GaIn2Sb3 [P3m1] by MACE-MPA-0 (machine-learned potential) → elastic stiffness coefficient c44 16.74 GPa, VRH Poisson's ratio 0.304, empirical Vickers hardness estimate 2.942 GPa, longitudinal sound velocity v_l (polycrystalline) 3.575 km/s, polycrystalline shear wave velocity 1.898 km/s, Debye temperature from elastic constants 194.9 K
Sr2CaGa3Si3H3 [R3] by PET-OMat-S+D3(BJ) (machine-learned potential) → elastic stiffness coefficient c44 48.27 GPa, VRH Poisson's ratio 0.175, longitudinal sound velocity v_l (polycrystalline) 5.450 km/s, polycrystalline shear wave velocity 3.420 km/s, Debye temperature from elastic constants 431.2 K
CHf3N3Zr [R3m] by PET-OMat-S (machine-learned potential) → elastic stiffness coefficient c44 163.3 GPa, VRH Poisson's ratio 0.244, longitudinal sound velocity v_l (polycrystalline) 6.072 km/s, polycrystalline shear wave velocity 3.533 km/s, Debye temperature from elastic constants 509.5 K
PdS [P4_2/mmc] by PBEsol → elastic stiffness coefficient c44 12.81 GPa, VRH Poisson's ratio 0.417, longitudinal sound velocity v_l (polycrystalline) 4.771 km/s, polycrystalline shear wave velocity 1.797 km/s, Debye temperature from elastic constants 230.1 K
N3NbRuTi [P3m1] by PET-OMat-S (machine-learned potential) → elastic stiffness coefficient c44 72.98 GPa, VRH Poisson's ratio 0.347, longitudinal sound velocity v_l (polycrystalline) 6.866 km/s, polycrystalline shear wave velocity 3.326 km/s, Debye temperature from elastic constants 512.4 K
Zr2HfCN2 [P3m1] by PET-OMAD-S (machine-learned potential) → elastic stiffness coefficient c44 176.5 GPa
wurtzite AsGa [P6_3mc] by GFN1-xTB (tight binding) → elastic stiffness coefficient c44 22.60 GPa, VRH Poisson's ratio 0.274, empirical Vickers hardness estimate 4.366 GPa, longitudinal sound velocity v_l (polycrystalline) 4.316 km/s, polycrystalline shear wave velocity 2.408 km/s, Debye temperature from elastic constants 276.4 K [experiment: AsGa (F-43m): Poisson's ratio = 0.244 (isotropic average of measured elastic constants), Vickers hardness = 6.8 GPa (load 0.5 N, 295 K), longitudinal speed of sound = 5.12 km/s, transverse speed of sound = 3.35 km/s (single crystal, 300 K, piezoelectrically active shear mode), Debye temperature = 344 K (0 K)]
Al2AsGaSb2 [P3m1] by PET-OMat-S (machine-learned potential) → elastic stiffness coefficient c44 28.03 GPa, VRH Poisson's ratio 0.248, empirical Vickers hardness estimate 4.730 GPa, longitudinal sound velocity v_l (polycrystalline) 4.611 km/s, polycrystalline shear wave velocity 2.670 km/s, Debye temperature from elastic constants 291.1 K
Al2LuO6Y [P-3m1] by PBEsol (remark: doubtful) → elastic stiffness coefficient c44 135.1 GPa, VRH Poisson's ratio 0.292, longitudinal sound velocity v_l (polycrystalline) 7.217 km/s, polycrystalline shear wave velocity 3.914 km/s, Debye temperature from elastic constants 578.3 K
BBi4GaIn2 [P3m1] by PET-OMat-S (machine-learned potential) → elastic stiffness coefficient c44 14.20 GPa
rock-salt TiN [Fm-3m] by LAK → elastic stiffness coefficient c44 164.1 GPa [experiment: C44 = 163 GPa (cubic)]
AlB6P7 [R3m] by PET-MAD-S 1.6 (machine-learned potential) → elastic stiffness coefficient c44 102.5 GPa, VRH Poisson's ratio 0.189, empirical Vickers hardness estimate 17.83 GPa, longitudinal sound velocity v_l (polycrystalline) 10.33 km/s, polycrystalline shear wave velocity 6.396 km/s, Debye temperature from elastic constants 900.3 K
Ge3Ru4Si [R3] by PET-OMat-S+D3(BJ) (machine-learned potential) → elastic stiffness coefficient c44 71.00 GPa, VRH Poisson's ratio 0.308, longitudinal sound velocity v_l (polycrystalline) 5.568 km/s, polycrystalline shear wave velocity 2.931 km/s, Debye temperature from elastic constants 406.7 K
rock-salt HfN by r2SCAN+SOC → elastic stiffness coefficient c44 125.4 GPa, VRH Poisson's ratio 0.256, longitudinal sound velocity v_l (polycrystalline) 6.040 km/s, polycrystalline shear wave velocity 3.458 km/s, Debye temperature from elastic constants 505.7 K [experiment: C44 = 150 GPa (295 K, neutron scattering), Poisson's ratio = 0.25 (cubic), Debye temperature = 291 K (NaCl type, 298 K, diffraction, X-ray Debye-Waller factors)]
Sn2SbCl [P-6m2] by r²SCAN → elastic stiffness coefficient c44 13.59 GPa, VRH Poisson's ratio 0.349, longitudinal sound velocity v_l (polycrystalline) 3.194 km/s, polycrystalline shear wave velocity 1.539 km/s, Debye temperature from elastic constants 164.7 K
AlGaSe3 [R-3] by PBEsol → elastic stiffness coefficient c44 19.51 GPa, VRH Poisson's ratio 0.344, longitudinal sound velocity v_l (polycrystalline) 4.583 km/s, polycrystalline shear wave velocity 2.233 km/s, Debye temperature from elastic constants 271.6 K, mean density of states in a window of roughly ±0.2 eV centred on E_F 0.009 states/eV per atom
CdTe2Zn [I-42d] by Stillinger-Weber (force field) → elastic stiffness coefficient c44 25.06 GPa, VRH Poisson's ratio 0.314, longitudinal sound velocity v_l (polycrystalline) 3.598 km/s, polycrystalline shear wave velocity 1.874 km/s, Debye temperature from elastic constants 198.6 K
Ge2NbSn [P-4m2] by MACE-MPA-0 (machine-learned potential) → elastic stiffness coefficient c44 4.68 GPa
CHf2N2V [P3m1] by PET-OMAD-S (machine-learned potential) → elastic stiffness coefficient c44 187.3 GPa, VRH Poisson's ratio 0.238, longitudinal sound velocity v_l (polycrystalline) 6.277 km/s, polycrystalline shear wave velocity 3.680 km/s, Debye temperature from elastic constants 552.2 K
gamma-Ag3IS by PET-MAD-S 1.6 (machine-learned potential) → elastic stiffness coefficient c44 9.13 GPa, VRH Poisson's ratio 0.387, longitudinal sound velocity v_l (polycrystalline) 2.841 km/s, polycrystalline shear wave velocity 1.219 km/s, Debye temperature from elastic constants 142.2 K
rhombohedral graphite (C), initial symmetry C2/m by rev-vdW-DF2 → elastic stiffness coefficient c44 5.38 GPa, energy relative to the R-3m (form 1) phase -5.49 meV/atom, VRH Poisson's ratio 0.205 [experiment: C (diamond, Fd-3m): Poisson's ratio = 0.07 (298 K)]
Al4HfZrC5 [R3m] by MACE-MPA-0 (machine-learned potential) → elastic stiffness coefficient c44 103.6 GPa
Bi2Mg4P2Pb [P4/mmm] by MACE-MPA-0 (machine-learned potential) → elastic stiffness coefficient c44 8.45 GPa, VRH Poisson's ratio 0.357, longitudinal sound velocity v_l (polycrystalline) 3.427 km/s, polycrystalline shear wave velocity 1.617 km/s, Debye temperature from elastic constants 177.0 K
Ga2InPSb2 [I-4m2] by PBEsol → elastic stiffness coefficient c44 34.33 GPa, VRH Poisson's ratio 0.284, empirical Vickers hardness estimate 4.191 GPa, longitudinal sound velocity v_l (polycrystalline) 4.147 km/s, polycrystalline shear wave velocity 2.279 km/s, Debye temperature from elastic constants 250.9 K
MgTe3 [P-42_1m] by PET-OMat-S (machine-learned potential) → elastic stiffness coefficient c44 2.44 GPa, VRH Poisson's ratio 0.289
C6NbTa5 [P-6] by SevenNet-0 (machine-learned potential) → elastic stiffness coefficient c44 95.35 GPa
AgInO [P4/mmm] by MACE-MPA-0 (machine-learned potential) → elastic stiffness coefficient c44 1.29 GPa, VRH Poisson's ratio 0.461, longitudinal sound velocity v_l (polycrystalline) 3.463 km/s, polycrystalline shear wave velocity 0.935 km/s, Debye temperature from elastic constants 122.9 K
GeNiTi [P4/nmm] by MACE-MPA-0 (machine-learned potential) → elastic stiffness coefficient c44 55.25 GPa, VRH Poisson's ratio 0.339, longitudinal sound velocity v_l (polycrystalline) 5.540 km/s, polycrystalline shear wave velocity 2.734 km/s, Debye temperature from elastic constants 377.7 K
Ti [Fm-3m] by PBE → elastic stiffness coefficient c44 58.99 GPa
Ga5Li18Si3 [P3m1] by PET-OMat-S (machine-learned potential) → elastic stiffness coefficient c44 15.55 GPa, VRH Poisson's ratio 0.236, longitudinal sound velocity v_l (polycrystalline) 5.028 km/s, polycrystalline shear wave velocity 2.955 km/s, Debye temperature from elastic constants 388.8 K
BaO6Ru2Sr [P4/mmm] by MACE-MPA-0 (machine-learned potential) → elastic stiffness coefficient c44 67.39 GPa, VRH Poisson's ratio 0.340, longitudinal sound velocity v_l (polycrystalline) 6.034 km/s, polycrystalline shear wave velocity 2.970 km/s, Debye temperature from elastic constants 422.2 K
N5Sc3Y2 [R-3m] by PBEsol → elastic stiffness coefficient c44 143.0 GPa, VRH Poisson's ratio 0.204, longitudinal sound velocity v_l (polycrystalline) 8.612 km/s, polycrystalline shear wave velocity 5.253 km/s, Debye temperature from elastic constants 745.9 K